Zn2GaSc3O8 (Cm), on the lattice of Zn2GaAl3O8
functional: GGA-PBEsol
theoretical band-gap energy: 3.02 eV

NbTiCSi (P4/mmm)
functional: GGA-PBEsol
DOS near EF (about ±0.2 eV): 0.449 states/eV per atom
Fermi-surface average of vF: 4.822 10⁵ m/s

Ba3N (P63/mcm), -0.5% uniaxial strain along [0001]
functional: PW91
theoretical band-gap energy: 0.00 eV
experimental value: unstrained Ba3N (P63/mcm): band gap 0 eV (metallic, no gap)

Al4PtCo2Ru (Cmmm), -0.5% biaxial strain in the (001) plane
functional: GGA-PBEsol
maximum distance from Ru to its first-shell neighbors: 2.544 Å
lattice strain perpendicular to the (001) planes: 0.533 %